Simulation summary

We ran MACE-MPA-0 (machine-learned potential) on hexagonal hafnium sulfide Hf2S (space group P63/mmc, hexagonal) and found that its volume per atom is 20 Å^3/atom.
When orthorhombic W2MoS6O3 (space group Cmmm, orthorhombic) is calculated with PET-MAD-S 1.6 (machine-learned potential), the volume per atom is 22 Å^3/atom.
When trigonal ordered In0.5Ga0.5As (space group P3m1, trigonal) is calculated with r²SCAN, the volume per atom is 26 Å^3/atom.
We ran GGA-PBE on orthorhombic TiTaSiGe (space group Pmmn, orthorhombic) and found that its volume per atom is 16 Å^3/atom.
When tetragonal GeO2 is calculated with GGA-PBE, the volume per atom is 10 Å^3/atom. Measurements on GeO2 (P42/mnm) find a volume of 9.26 Å³/atom (diffraction).
When Ru (space group Fm-3m) is calculated with GGA-PBE, the volume per atom is 14 Å^3/atom. When Ru (P63/mmc) is measured, the volume is 13.57 Å³/atom (diffraction).
When tetragonal zirconium silicide Zr3Si2 (space group P4/mbm, tetragonal) is calculated with PET-OMat-S (machine-learned potential), the volume per atom is 19 Å^3/atom.
We ran PBE+D4 on monoclinic Al4AsPSb2 (space group Pm, monoclinic) and found that its volume per atom is 25 Å^3/atom.
We ran MACE-MPA-0 (machine-learned potential) on hexagonal palladium platinum silicide PdPtSi (space group P-62m, hexagonal) and found that its volume per atom is 15 Å^3/atom.
We ran r2SCAN+D3(BJ) on 2H-WS2 and found that its volume per atom is 18 Å^3/atom. Experiment gives it a volume of 17.68 Å³/atom (diffraction).
When hexagonal indium copper antimonide InCu2Sb (space group P-6m2, hexagonal) is calculated with r2SCAN+rVV10, the volume per atom is 18 Å^3/atom.
When tetragonal magnesium cobalt nickel carbide MgCoNi2C (space group P4/mmm, tetragonal) is calculated with PET-OMat-S (machine-learned potential), the volume per atom is 11 Å^3/atom.